## SrAgBiSe3 (P21/m), substitutional Sn impurity at the Bi site, 1 in 4
HSE results
computed largest gap near EF: 0.720 eV
computed energy gap between occupied and unoccupied states: 0.284 eV
cell spin magnetic moment: 1 μB
largest on-site spin moment: 0.201 μB

## LaCN2F (Cmcm), substitutional P impurity at the N site, 1 in 20
DD-RSH-CAM results
computed largest gap near EF: 4.408 eV
computed energy gap between occupied and unoccupied states: 4.408 eV

## chalcopyrite cadmium germanium arsenide (I-42d)
CAM-B3LYP results
computed largest gap near EF: 2.446 eV
computed energy gap between occupied and unoccupied states: 2.446 eV
measured: band gap 0.53 eV

## Pb5CdSe3Te3 (P1), substitutional Sb impurity at the Te site (next to 1 Cd and 5 Pb), 1 in 6
HSE results
computed largest gap near EF: 0.812 eV
computed energy gap between occupied and unoccupied states: 0.000 eV

## RbLiCd3O4 (Cm)
HSE results
computed largest gap near EF: 2.106 eV
computed energy gap between occupied and unoccupied states: 2.106 eV

## Ag2In2GeO6 (C2/m)
DSH results
computed largest gap near EF: 3.077 eV
computed energy gap between occupied and unoccupied states: 3.077 eV

## chalcopyrite magnesium silicon phosphide (I-42d), substitutional Rh impurity at the Si site, 1 in 10
PBEsol+SOC results
computed largest gap near EF: 0.397 eV
computed energy gap between occupied and unoccupied states: 0.000 eV
measured: undoped MgSiP2 (chalcopyrite, I-42d): band gap 2.34 eV (UV-vis-NIR transmittance)

## Sb6SeTe8, sheet
HSE12 results
computed largest gap near EF: 1.123 eV
computed energy gap between occupied and unoccupied states: 1.123 eV

## Cd2SeTe (Cm)
GGA-PBEsol results
computed largest gap near EF: 0.250 eV
computed energy gap between occupied and unoccupied states: 0.250 eV

## artroeite (H2PbAlO2F3), neutral native F interstitial, 36-atom cell
DSH results
computed largest gap near EF: 4.620 eV
computed energy gap between occupied and unoccupied states: 3.185 eV
cell spin magnetic moment: 1 μB
largest on-site spin moment: 0.234 μB

## Si3Ge2Sn (Pmm2), neutral Si-on-Sn antisite defect (site 1 of 2), 24-atom cell
HSE results
computed largest gap near EF: 0.781 eV
computed energy gap between occupied and unoccupied states: 0.781 eV

## GeSi5 (Cc)
HSE results
computed largest gap near EF: 1.159 eV
computed energy gap between occupied and unoccupied states: 1.159 eV

## RbKSb2S4 (C2), substitutional Ge impurity at the Sb site (site 2 of 2), 1 in 8
r²SCAN results
remark: doubtful
computed largest gap near EF: 0.872 eV

## LiSc2NbN4 (Fmm2)
LDA results
computed largest gap near EF: 0.597 eV
computed energy gap between occupied and unoccupied states: 0.597 eV

## BaNCOI (Pnma), substitutional As impurity at the C site, 1 in 8
GGA-PBEsol results
computed largest gap near EF: 1.771 eV
computed energy gap between occupied and unoccupied states: 0.231 eV

## Mg3ZnSn2O8 (Imm2)
CAM-B3LYP results
computed largest gap near EF: 7.492 eV
computed energy gap between occupied and unoccupied states: 7.492 eV